{"formula": "RuO2", "sg": "P42/mnm", "case": "+0.5% uniaxial strain along [001]", "xc": "LDA", "atomic volume [Å^3/atom]": 10.1, "experiment": "unstrained RuO2 (P42/mnm): volume 10.46 Å³/atom (diffraction)"}
{"formula": "B2 ScAg", "case": "at 10 GPa", "xc": "r2SCAN", "remark": "doubtful", "electrical resistivity at 300 K [μΩ cm]": 17.3}
{"formula": "zinc-blende beryllium monosulfide", "sg": "F-43m", "xc": "LDA", "calculated electronic band gap [eV]": 3.81, "experiment": "band gap 5.5 eV"}
{"formula": "zinc-blende ZnSe", "case": "at 0.5 GPa", "xc": "PBE+D3(BJ)", "atomic volume [Å^3/atom]": 22.7, "experiment": "ZnSe (F-43m) at ambient pressure: volume 22.55 Å³/atom (diffraction)"}
{"formula": "TaW", "sg": "P4/mmm", "case": "3 + 3 superlattice", "xc": "SevenNet-0 (machine-learned potential)", "atomic volume [Å^3/atom]": 17.2}
{"formula": "AgAl", "sg": "P-3m1", "xc": "PBEsol", "K_0 [GPa]": 101}
{"formula": "Sn3PbO8", "sg": "Immm", "xc": "PET-OMAD-S (machine-learned potential)", "remark": "doubtful: the cell and its end members may not have kept one structure", "enthalpy of mixing ΔH_mix from the P42/mnm end members PbO2 and SnO2 [meV per atom]": 12.01}
{"formula": "Cd2SSe", "sg": "P-4m2", "case": "-0.8% biaxial strain in the (001) plane", "xc": "PBEsol", "a [angstrom]": 4.181, "c [angstrom]": 6.030, "ρ_calc [g/cm^3]": 5.291, "mean distance to the closest neighbouring atom [angstrom]": 2.557, "smallest first-neighbour distance of cadmium [angstrom]": 2.536, "longest center-to-vertex distance in the Cd coordination polyhedron [angstrom]": 2.620}
{"formula": "c-boron monophosphide", "case": "+3% biaxial strain in the (001) plane", "xc": "PBEsol", "remark": "without LO-TO splitting", "highest phonon wavenumber at q = 0 (without LO–TO splitting) [cm^-1]": 777, "experiment": "unstrained BP (zinc blende, F-43m): highest zone-centre phonon 794 cm⁻¹ (300 K, Raman scattering)"}
{"formula": "NaYS2", "sg": "R-3m", "xc": "PBEsol", "remark": "without LO-TO splitting", "highest phonon wavenumber at q = 0 (without LO–TO splitting) [cm^-1]": 272, "experiment": "highest zone-centre phonon 279 cm⁻¹ (powder, Raman)"}
{"formula": "BAlP2", "sg": "R3m", "xc": "PBEsol", "remark": "without LO-TO splitting", "highest phonon wavenumber at q = 0 (without LO–TO splitting) [cm^-1]": 707}
{"formula": "magnesium aluminium oxide spinel", "sg": "Fd-3m", "case": "-1.5% biaxial strain in the (001) plane", "xc": "PET-OMAD-S+D3(BJ) (machine-learned potential)", "lattice thermal conductivity at 300 K, averaged over x, y and z [W m-1 K-1]": 35.55, "κ_ph(300 K) perpendicular to the c axis [W m-1 K-1]": 35.93, "lattice thermal conductivity in the c direction at 300 K [W m-1 K-1]": 34.81, "directionally averaged lattice thermal conductivity at 300 K without isotope scattering [W m-1 K-1]": 36.02, "experiment": "unstrained MgAl2O4 (spinel, Fd-3m): thermal conductivity 15.1 W/(m K) (ceramic), thermal conductivity 14.6 W/(m K) (300 K)"}
{"formula": "half-Heusler ScNiBi", "sg": "F-43m", "xc": "WC", "atomic volume [Å^3/atom]": 19.6}
{"formula": "Si2As2O", "sg": "Cmc21", "xc": "PBE", "m_h* (harmonic average over directions) [m₀]": 0.735, "G_VRH [GPa]": 28.92, "Hill Young's modulus E_H [GPa]": 66.85, "Poisson's ratio from the Hill-averaged bulk and shear moduli": 0.156, "longitudinal wave velocity of the polycrystalline aggregate [km/s]": 4.494}
{"formula": "B2 YRh", "sg": "Pm-3m", "xc": "PBEsol", "ρ_calc [g/cm^3]": 8.224, "mean distance to the closest neighbouring atom [angstrom]": 2.930, "a [angstrom]": 3.383, "mean distance d_avg of the 8 nearest atoms from the Rh site [angstrom]": 2.930, "experiment": "a = 3.41 Å (CsCl type, 298 K)"}
{"formula": "zinc-blende aluminium arsenide", "case": "at 6 GPa", "xc": "r2SCAN", "electron effective mass m* [m₀]": 0.30, "experiment": "AlAs (F-43m) at ambient pressure: electron mass 0.71 m_e (density-of-states, X minimum)"}
{"formula": "NiSi2", "sg": "Fm-3m", "case": "-1.5% uniaxial strain along [001]", "xc": "GFN1-xTB (tight binding)", "atomic volume [Å^3/atom]": 15.0, "experiment": "unstrained NiSi2 (Fm-3m): volume 13.17 Å³/atom (diffraction)"}
{"formula": "Al3N2As", "sg": "P3m1", "xc": "r2SCAN+rVV10", "c-axis resistivity scaling figure of merit (ρ_0λ) [10⁻¹⁶ Ω m²]": 24.56}
{"formula": "anatase titanium(IV) oxide", "case": "+2% biaxial strain in the (001) plane", "xc": "Buckingham (force field)", "atomic volume [Å^3/atom]": 11.6, "experiment": "unstrained TiO2 (I41/amd): volume 12.01 Å³/atom (diffraction)"}
{"formula": "Al3BN2P2", "sg": "P-4m2", "case": "+2.4% uniaxial strain along [001]", "xc": "LDA", "energy difference ΔE with respect to the unstrained lattice [meV per atom]": 3.285, "uniaxial stress σ (positive in tension) [GPa]": 3.533}
{"formula": "L12 scandium trialuminide", "case": "-3% biaxial strain in the (110) plane", "xc": "r2SCAN", "D(E) averaged from about 0.2 eV below to about 0.2 eV above E_F [states/eV per atom]": 0.295, "avg. Fermi velocity v_F [10⁵ m/s]": 7.741, "directionally averaged bare plasma frequency [eV]": 5.990, "directionally averaged resistivity–mean free path product [10⁻¹⁶ Ω m²]": 12.75, "energy difference ΔE with respect to the unstrained lattice [meV per atom]": 22.78, "⟨σ_∥⟩ (tension positive) [GPa]": -7.570}
{"formula": "LaAl2Ga2", "sg": "P-3m1", "xc": "PBE", "atomic volume [Å^3/atom]": 23.2}
{"formula": "B3 beryllium selenide", "case": "at 4 GPa", "xc": "PBEsol", "Poisson's ratio from the Hill-averaged bulk and shear moduli": 0.251, "longitudinal wave velocity of the polycrystalline aggregate [km/s]": 6.141, "transverse sound velocity v_t of the polycrystalline aggregate [km/s]": 3.539, "θ_D from elastic constants [K]": 463.2}
{"formula": "TiAlCu2", "sg": "P4mm", "xc": "EAM (force field)", "G_VRH [GPa]": 25.40, "Hill Young's modulus E_H [GPa]": 69.37, "second-order elastic constant C11 [GPa]": 115.8, "second-order elastic constant C12 [GPa]": 66.57, "second-order elastic constant C13 [GPa]": 82.83, "second-order elastic constant C33 [GPa]": 86.20}